crystal  symmetry  case  method  computed band-gap energy [eV]  experiment
HfWO₅  Pmn2₁  -  HSE06@PBE  2.58  -
ordered Mg₁.₅Zn₁.₅WN₄  Pm  -1.5% (001) biaxial strain  HSE06@PBE  4.36  -
hcp Ir  P6₃/mmc  +2% (0001) biaxial strain  AM05+SOC  0.00  unstrained Ir (phase not stated): band gap = 0 eV (metallic, no gap)
hexagonal CdSe  -  -  DFT (LDA)  0.47  band gap = 1.74 eV (300 K)
SnGe5Se2Te4  Cm  +2% uniaxial strain along [001]  HSE06@PBE  0.68  -
ordered Sc₀.₇₅Al₀.₂₅N  P4/mmm  uniaxial [110] strain of -2.4%  DFT (r2SCAN)  0.40  -
Zr₂TiSnTe₈  P2/m  -  DFT (PBE)  0.00  -
Ba₂SnNbO₆  P4/mmm  -  DFT (PBEsol)  0.00  -
AlInO₃  R3c  -  hybrid DFT (HSE06)  4.09  -
ordered Ta₀.₅Nb₀.₅N  Cm  -  r2SCAN+rVV10  0.00  -
In₄GaAlP₆  Pm  uniaxial [100] strain of -1.5%  DFT (LDA)  0.76  -
WMoO6  -  sheet, +0.5% uniaxial strain along a shortest lattice vector  hybrid DFT (HSE06)  2.42  -
Zn₃Cd₄SeTe₆  Cm  -  DFT (PBE)  0.82  -
Ba₂AlTaO₆  P4/mmm  -  DFT (LDA)  0.85  -
rutile SnO2  P42/mnm  +3.6% shear strain between [100] and [001]  HSE06@PBE  2.71  unstrained SnO2 (rutile, P42/mnm): band gap = 3.8 eV (powder, UV-vis-NIR diffuse reflectance)
AgCu₂AuSn₂  I4mm  (100) plane strained biaxially by +2%, remaining dimensions unchanged  DFT (PBE)  0.00  -